Computed values

Ni₄PdLa (Cmmm)
functional: DFT (r2SCAN)
lattice parameter a: 4.870 Å
b-axis length: 9.164 Å
c lattice constant: 4.002 Å
mass per unit volume: 8.926 g/cm³
average nearest-neighbor distance ⟨dNN⟩: 2.514 Å

Sn₆S₅Se (P3̄m1)
functional: DFT-LDA
GH: 36.69 GPa
E_VRH: 92.37 GPa
C11: 111.3 GPa
C12: 32.03 GPa
C13: 48.79 GPa
C33: 92.73 GPa

GeSi₄C (Imm2)
functional: LDA+SOC
remark: doubtful: it includes the strain energy of another functional's geometry
formation energy: 0.30 eV atom⁻¹

MoV (Cmmm)
functional: DFT-LDA
electronic DOS in a window of about ±0.2 eV centered on the Fermi energy: 0.807 states/eV per atom
⟨vF⟩: 5.606 10⁵ m/s

Na2NiO2 (R-3m), on the lattice of Ag2NiO2
functional: hybrid DFT (HSE06)
remark: doubtful: it relaxed to a cell whose proportions differ from the given one's by over 8%
theoretical Eg: 0.00 eV

orthorhombic tridymite (SiO2) (C2221)
functional: DFT (PBEsol)
remark: without LO-TO splitting
highest-frequency Γ mode without LO–TO splitting: 1233 cm^-1
experimental value: SiO2 (P42/mnm): highest zone-centre phonon = 966.2 cm⁻¹ (Raman)

Cd₃BeTe₃S (Cm), using the BeZn₃Te₃S cell parameters
functional: DFT (r2SCAN)
remark: without LO-TO splitting
highest-frequency Γ mode without LO–TO splitting: 653 cm^-1

CdCaK₂P₂ (P4̄m2)
functional: SCAN+rVV10
formation energy: -0.75 eV atom⁻¹

ordered AlClI₁.₅Br₀.₅ (P1)
functional: r2SCAN+D3(BJ)
effective mass of electrons: 0.91 m0

Cu₂GeO₂ (C2/c)
functional: DFT (PBEsol)
remark: without LO-TO splitting
highest-frequency Γ mode without LO–TO splitting: 584 cm^-1

SrBi2O6 (P-31m)
functional: DFT (PBEsol)
average electronic part of the relative permittivity: 4.456
directionally averaged long-wavelength refractive index: 2.111

ordered Sn₀.₂₅Ge₀.₁₂₅Si₀.₆₂₅ (R3m)
functional: DFT-LDA
remark: doubtful: it includes the strain energy of another functional's geometry
formation energy: 0.12 eV atom⁻¹